Simulation summary

According to MACE-MPA-0 (machine-learned potential), Sc2In2GaN5 (R3m, no. 160) has an elastic constant C44 of 83.64 GPa, a VRH Poisson's ratio of 0.271, an aggregate compressional wave velocity V_P of 6.800 km s⁻¹, a transverse sound velocity v_t of the polycrystalline aggregate of 3.810 km s⁻¹ and a Debye temperature (elastic) of 555.2 K.
At the GGA-PBEsol level, fcc Rh shows an elastic constant C44 of 214.8 GPa, a VRH Poisson's ratio of 0.251, an aggregate compressional wave velocity V_P of 6.488 km s⁻¹, a transverse sound velocity v_t of the polycrystalline aggregate of 3.741 km s⁻¹ and a Debye temperature (elastic) of 519.4 K. Experiment gives it a C44 of 184 GPa (fcc, 300 K), a Poisson's ratio of 0.26 (fcc, 298 K, annealed), a longitudinal speed of sound of 6194 m/s, or 6.194 km/s (fcc), a transverse speed of sound of 3470 m/s and a Debye temperature of 528.6 K (polycrystal, calorimetric, adiabatic calorimetry at 1.4-4.2 K).
At the DFT-LDA level, blue gold (AuIn2) shows an elastic constant C44 of 26.04 GPa.
At the r2SCAN meta-GGA level, rock-salt NbC (Fm-3m) shows an elastic constant C44 of 177.7 GPa, a VRH Poisson's ratio of 0.224, an aggregate compressional wave velocity V_P of 8.758 km s⁻¹, a transverse sound velocity v_t of the polycrystalline aggregate of 5.223 km s⁻¹ and a Debye temperature (elastic) of 768.1 K. Measurements on it find a C44 of 150 GPa (rock salt, single crystal), a Poisson's ratio of 0.22 (experiment of Brown et al. 1966) and a Debye temperature of 790 K (calorimetric, T³ term of the low-temperature heat capacity).
According to revPBE, Cu (Fm-3m, no. 225) has an elastic constant C44 of 73.40 GPa, a VRH Poisson's ratio of 0.333, an aggregate compressional wave velocity V_P of 4.710 km s⁻¹, a transverse sound velocity v_t of the polycrystalline aggregate of 2.355 km s⁻¹ and a Debye temperature (elastic) of 340.6 K. Measurements on it find a C44 of 75.3 GPa (cubic, single crystal, 298 K, adiabatic), a Poisson's ratio of 0.33 (polycrystal, cast), a longitudinal speed of sound of 5 km/s (298 K), a transverse speed of sound of 2325 m/s (298 K, annealed) and a Debye temperature of 315 K (fcc, 298 K).
According to GGA-PBE, Ti (Fm-3m, no. 225) has an elastic constant C44 of 57.27 GPa, a VRH Poisson's ratio of 0.366, an aggregate compressional wave velocity V_P of 5.750 km s⁻¹, a transverse sound velocity v_t of the polycrystalline aggregate of 2.642 km s⁻¹ and a Debye temperature (elastic) of 341.7 K. In the lab, Ti (P63/mmc) shows a Poisson's ratio of 0.34 (>99% purity) and a longitudinal speed of sound of 6070 m/s (298 K). In the lab, Ti (hcp, P63/mmc) shows a transverse speed of sound of 3.092 km/s (polycrystal) and a Debye temperature of 425 K (calorimetric, low-temperature limit, critically evaluated).
According to PET-OMAD-S (machine-learned potential), gamma-TiAl (P4/mmm, no. 123) has an elastic constant C44 of 109.6 GPa, a VRH Poisson's ratio of 0.255, an aggregate compressional wave velocity V_P of 6.952 km s⁻¹, a transverse sound velocity v_t of the polycrystalline aggregate of 3.988 km s⁻¹ and a Debye temperature (elastic) of 525.9 K. In the lab, TiAl (γ, P4/mmm) shows a Poisson's ratio of 0.238.
According to GGA-PBE, KLaZr2O6 (P4/mmm) has an elastic constant C44 of 68.08 GPa, a VRH Poisson's ratio of 0.273, an aggregate compressional wave velocity V_P of 7.088 km s⁻¹, a transverse sound velocity v_t of the polycrystalline aggregate of 3.959 km s⁻¹ and a Debye temperature (elastic) of 540.0 K.
According to PET-OMat-S (machine-learned potential), Cd2SSe (P3m1) has an elastic constant C44 of 14.30 GPa, a VRH Poisson's ratio of 0.351, an aggregate compressional wave velocity V_P of 3.751 km s⁻¹, a transverse sound velocity v_t of the polycrystalline aggregate of 1.798 km s⁻¹ and a Debye temperature (elastic) of 198.2 K.
According to GGA-PBE, Ge3SSe2 (P-3m1, no. 164) has an elastic constant C44 of 61.63 GPa, a VRH Poisson's ratio of 0.202, an aggregate compressional wave velocity V_P of 4.820 km s⁻¹, a transverse sound velocity v_t of the polycrystalline aggregate of 2.944 km s⁻¹ and a Debye temperature (elastic) of 346.6 K.
According to SevenNet-l3i5 (machine-learned potential), MnCoNiAl (P4mm) has an elastic constant C44 of 89.02 GPa and a VRH Poisson's ratio of 0.370.
According to MACE-MPA-0+D3(BJ) (machine-learned potential), Hf2TiS3Se3 (P3m1, no. 156) has an elastic constant C44 of 8.77 GPa.
At the MACE-MPA-0 (machine-learned potential) level, GaScO3 (R32, no. 155) shows an elastic constant C44 of 68.36 GPa, a VRH Poisson's ratio of 0.311, an aggregate compressional wave velocity V_P of 7.536 km s⁻¹, a transverse sound velocity v_t of the polycrystalline aggregate of 3.943 km s⁻¹ and a Debye temperature (elastic) of 590.6 K.
At the PET-OMAD-S+D3(BJ) (machine-learned potential) level, ordered Sc0.5In0.5N (P3m1, no. 156) shows an elastic constant C44 of 43.87 GPa, a VRH Poisson's ratio of 0.362, an aggregate compressional wave velocity V_P of 6.121 km s⁻¹, a transverse sound velocity v_t of the polycrystalline aggregate of 2.846 km s⁻¹ and a Debye temperature (elastic) of 391.7 K.
At the PET-OMat-S (machine-learned potential) level, Li6CoSb2 (P-62m, no. 189) shows an elastic constant C44 of 6.37 GPa, a VRH Poisson's ratio of 0.308, an aggregate compressional wave velocity V_P of 3.810 km s⁻¹, a transverse sound velocity v_t of the polycrystalline aggregate of 2.008 km s⁻¹ and a Debye temperature (elastic) of 255.3 K.
At the PET-MAD-S 1.6+D3(BJ) (machine-learned potential) level, ordered Na0.75Li0.25S (P-3m1, no. 164) (remark: doubtful: the cell is unstable against strain in DFT) shows an elastic constant C44 of 10.35 GPa, a VRH Poisson's ratio of 0.313, an aggregate compressional wave velocity V_P of 4.886 km s⁻¹, a transverse sound velocity v_t of the polycrystalline aggregate of 2.550 km s⁻¹ and a Debye temperature (elastic) of 313.7 K.
According to MACE-MPA-0 (machine-learned potential), GaNbO4 (I-4m2, no. 119) has an elastic constant C44 of 41.50 GPa, a VRH Poisson's ratio of 0.371, an aggregate compressional wave velocity V_P of 6.786 km s⁻¹, a transverse sound velocity v_t of the polycrystalline aggregate of 3.074 km s⁻¹ and a Debye temperature (elastic) of 442.2 K.
According to GGA-PBEsol, B1 LaS has an elastic constant C44 of 23.73 GPa, a VRH Poisson's ratio of 0.292, an aggregate compressional wave velocity V_P of 5.063 km s⁻¹, a transverse sound velocity v_t of the polycrystalline aggregate of 2.744 km s⁻¹ and a Debye temperature (elastic) of 314.2 K. Measurements on LaS (Fm-3m) find a Debye temperature of 276 K (NaCl type, calorimetric, from specific heat at helium temperatures).
According to SevenNet-0 (machine-learned potential), hcp Al (P63/mmc, no. 194) has an elastic constant C44 of 21.61 GPa, a VRH Poisson's ratio of 0.370, an aggregate compressional wave velocity V_P of 6.255 km s⁻¹, a transverse sound velocity v_t of the polycrystalline aggregate of 2.843 km s⁻¹ and a Debye temperature (elastic) of 375.1 K. In experiments on Al (Fm-3m), the Poisson's ratio is 0.33 (cast), the longitudinal speed of sound is 6300 m/s (293 K), the transverse speed of sound is 3.111 km/s (298 K, quasi-isotropic) and the Debye temperature is 428 K (referred to 0 K).
At the PET-OMat-S (machine-learned potential) level, Al3V2As3 (R32, no. 155) shows an elastic constant C44 of 50.71 GPa, a VRH Poisson's ratio of 0.338, an aggregate compressional wave velocity V_P of 4.954 km s⁻¹, a transverse sound velocity v_t of the polycrystalline aggregate of 2.450 km s⁻¹ and a Debye temperature (elastic) of 325.7 K.
At the MACE-MPA-0 (machine-learned potential) level, TaTiB2 (R-3m, no. 166) shows an elastic constant C44 of 180.5 GPa, a VRH Poisson's ratio of 0.259, an aggregate compressional wave velocity V_P of 6.904 km s⁻¹, a transverse sound velocity v_t of the polycrystalline aggregate of 3.935 km s⁻¹ and a Debye temperature (elastic) of 571.6 K.
According to PET-MAD-S 1.6 (machine-learned potential), KZrPBr2 (P-6m2) has an elastic constant C44 of 19.52 GPa and a VRH Poisson's ratio of 0.366.
According to GGA-PBE, CaAl2Si2-type BaCd2As2 (P-3m1) has an elastic constant C44 of 22.60 GPa, a VRH Poisson's ratio of 0.256, an aggregate compressional wave velocity V_P of 3.642 km s⁻¹, a transverse sound velocity v_t of the polycrystalline aggregate of 2.085 km s⁻¹ and a Debye temperature (elastic) of 225.9 K.
At the PET-MAD-S 1.6+D3(BJ) (machine-learned potential) level, LiBiF4 (R-3m, no. 166) shows an elastic constant C44 of 30.03 GPa, a VRH Poisson's ratio of 0.333, an aggregate compressional wave velocity V_P of 3.601 km s⁻¹, a transverse sound velocity v_t of the polycrystalline aggregate of 1.803 km s⁻¹ and a Debye temperature (elastic) of 253.4 K.